Au3Ag3Sn2 (P4mm), at 10 GPa by DFT-r2SCAN => volume per atom 17.7 A^3/atom
CoPdGe2 (P21) by revPBE (remark: doubtful: it includes the strain energy of another functional's geometry) => E_form -0.14 eV per atom
Ca2SbTaO6 (I4/m) by PET-OMat-S (machine-learned potential) => lowest q = 0 optical phonon frequency ν_opt (minus sign if imaginary) -186.0 1/cm
NaCl-type lutetium nitride by DFT-PBEsol => DOS near EF (about ±0.2 eV) 0.043 states/eV per atom
lanthanum oxyselenide (P-3m1) by DFT-PBEsol => volume per atom 20.1 A^3/atom; vs lab value: volume = 20.44 Å³/atom (diffraction)
NbWS2Te2, atomically thin sheet, +0.5% biaxial strain in its plane by DFT-PBEsol (remark: doubtful) => work function φ 4.90 eV
GeSi5 (Pm), +2.4% shear strain between [010] and [001] by DFT-PBEsol => mean nearest-neighbour distance 2.356 Å, minimum first-shell distance around Ge 2.379 Å, distance from germanium to the furthest atom in its first coordination sphere 2.396 Å
WC-type molybdenum phosphide by DFT-r2SCAN => volume per atom 14.4 A^3/atom; vs lab value: volume = 14.35 Å³/atom (diffraction)
Mn3Co3AsP2 (P-62m) by DFT-PBE => cell length a 5.911 Å, c-axis length 3.532 Å, ρ_calc 7.435 g/cm^3, mean nearest-neighbour distance 2.306 Å, minimum first-shell distance around As 2.361 Å, distance from arsenic to the furthest atom in its first coordination sphere 2.464 Å
Sn3GeSi8 (Cm), -1% uniaxial strain along [010] by RPBE => computed energy band gap 0.00 eV
ordered Ca0.5Sr0.5O2 (C2/m) by DFT (LDA) (remark: doubtful: it includes the strain energy of another functional's geometry) => E_form -2.32 eV per atom
rock-salt zirconium nitride (Fm-3m) by DFT (LDA) => elastic constant C44 130.5 GPa, Voigt-Reuss-Hill Poisson ratio ν_VRH 0.249, longitudinal acoustic velocity (polycrystalline average) 8.229 km s⁻¹, vt (polycrystal) 4.758 km s⁻¹, Debye temperature from elastic constants 697.2 K; vs lab value: C44 = 138 GPa (295 K, neutron scattering), Poisson's ratio = 0.25, Debye temperature = 515 K (B1, calorimetric, computed per mole of metal atoms only, low-temperature specific heat)
InBiO2 (P4mm) by HSEsol => computed minimum vertical band gap 0.681 eV
rock-salt AlAs (Fm-3m) by DFT-PBE => DOS near EF (about ±0.2 eV) 0.418 states/eV per atom, average vF 7.356 10⁵ m/s
FeB-type hafnium monosilicide (Pnma), +1.5% biaxial strain in the (001) plane by DFT (LDA) => DOS near EF (about ±0.2 eV) 0.224 states/eV per atom
ordered In0.5Al0.5N (I-42d) by LAK (remark: doubtful: it includes the strain energy of another functional's geometry) => E_form -0.85 eV per atom